{"compound": "CaB6", "space_group": "Pm-3m", "system": "ε_[001] = -1.5%, uniaxial", "expt.": "unstrained CaB6 (Pm-3m): volume = 10.21 Å³/atom (diffraction)", "method": "r2SCAN+D3(BJ)", "average volume per atom [Å3/atom]": 9.9}
{"compound": "CoNiGeSi", "space_group": "Pmm2", "system": "-2.4% biaxial strain parallel to (010)", "method": "PBEsol", "lattice constant a [Å]": 2.897, "b-axis lattice constant [Å]": 3.444, "unit cell dimension c [Å]": 4.639, "crystallographic density D_x [g/cm^3]": 7.831, "average distance from each atom to its closest neighbor [Å]": 2.294, "shortest Ni–neighbor distance in the first coordination shell [Å]": 2.315}
{"compound": "BaTiO2Te", "space_group": "I4mm", "system": "at the lattice parameters of PbTiO2Te", "method": "PBEsol", "average distance from each atom to its closest neighbor [Å]": 2.298, "average distance from the Ba site to its 4 nearest neighbors [Å]": 2.509}
{"compound": "GeBi3SbTe7", "space_group": "P3m1", "method": "HSEsol", "remark": "doubtful: the step to a band edge, which was taken from another method's bands, may not hold here", "computed band gap [eV]": 0.57}
{"compound": "CuSn4", "space_group": "Ccce", "system": "+3% biaxial strain parallel to (010)", "method": "PET-MAD-S 1.6 (machine-learned potential)", "average volume per atom [Å3/atom]": 24.6}
{"compound": "HfTa2Si6", "space_group": "C222", "method": "PET-OMAD-S (machine-learned potential)", "bulk elastic modulus [GPa]": 164}
{"compound": "TiSi2", "space_group": "Fm-3m", "expt.": "TiSi2 (Fddd): volume = 14.14 Å³/atom (diffraction)", "method": "MACE-MPA-0 (machine-learned potential)", "average volume per atom [Å3/atom]": 16.6}
{"compound": "MgHgSeTe", "space_group": "R3m", "method": "rSCAN", "average volume per atom [Å3/atom]": 31.0}
{"compound": "CsAu3O2", "space_group": "P-3m1", "method": "GLLB-SC", "remark": "doubtful", "hole effective mass m_h* harmonically averaged over directions [m_0]": 0.823}
{"compound": "W2Mo2Se3Te5", "space_group": "Pm", "system": "-1.5% biaxial strain in the (001) plane", "method": "PBE+D3(BJ)", "density of states N(E) averaged over approximately E_F ± 0.4 eV [states/eV per atom]": 0.301, "strain energy [meV atom⁻¹]": 6.010, "mean in-plane normal stress in the tension-positive convention [GPa]": -2.813}
{"compound": "TlInI2", "space_group": "P4/mmm", "method": "RPBE", "average volume per atom [Å3/atom]": 42.8}
{"compound": "CdF2", "space_group": "P42/mnm", "expt.": "CdF2 (Fm-3m): electron mass = 0.4 m_e", "method": "PBE+U", "effective mass of electrons [m_0]": 0.43}
{"compound": "RuAl2", "space_group": "I4/mmm", "system": "-1% uniaxial strain along [100]", "method": "SevenNet-0 (machine-learned potential)", "softest optical mode frequency at q = 0 (negative if unstable) [cm^-1]": 153.6}
{"compound": "Li2GeS3", "space_group": "Cmc21", "method": "MACE-MPA-0+D3(BJ) (machine-learned potential)", "average volume per atom [Å3/atom]": 19.7}
{"compound": "Al2PSb", "space_group": "R3m", "system": "4 GPa", "method": "r2SCAN", "softest optical mode frequency at q = 0 (negative if unstable) [cm^-1]": 73.24}
{"compound": "LiFeVO4", "space_group": "Cmcm", "method": "PBE+U", "average volume per atom [Å3/atom]": 11.5}
{"compound": "Ta2Nb3N5", "space_group": "P-6m2", "method": "PBE", "remark": "doubtful: it includes the strain energy of another functional's geometry", "heat of formation [eV/atom]": -1.35}
{"compound": "double perovskite Ba2CaTeO6", "system": "12 GPa", "method": "PBEsol", "effective mass of electrons [m_0]": 0.50}
{"compound": "CuAl2CGe", "space_group": "P3m1", "method": "PET-OMAD-S (machine-learned potential)", "softest optical mode frequency at q = 0 (negative if unstable) [cm^-1]": 97.42}
{"compound": "Ge4Si3C", "space_group": "P3m1", "method": "PBEsol", "density of states N(E) averaged over approximately E_F ± 0.2 eV [states/eV per atom]": 0.112}
{"compound": "MnAl2TiO6", "space_group": "R3", "method": "PET-OMat-S (machine-learned potential)", "softest optical mode frequency at q = 0 (negative if unstable) [cm^-1]": 150.1}
{"compound": "KScPb2O6", "space_group": "Amm2", "system": "at the lattice parameters of KScTi2O6", "method": "PBE", "effective mass of electrons [m_0]": 0.23}
{"compound": "Mg5Zn3O8", "space_group": "R3m", "system": "-0.75% biaxial strain in the (0001) plane", "method": "rigid-ion Morse (force field)", "average volume per atom [Å3/atom]": 9.2}
{"compound": "TiGa", "space_group": "P4/nmm", "system": "at the lattice parameters of TiAl", "method": "r2SCAN", "average distance from each atom to its closest neighbor [Å]": 2.826, "average distance from the Ga site to its 12 nearest neighbors [Å]": 2.844}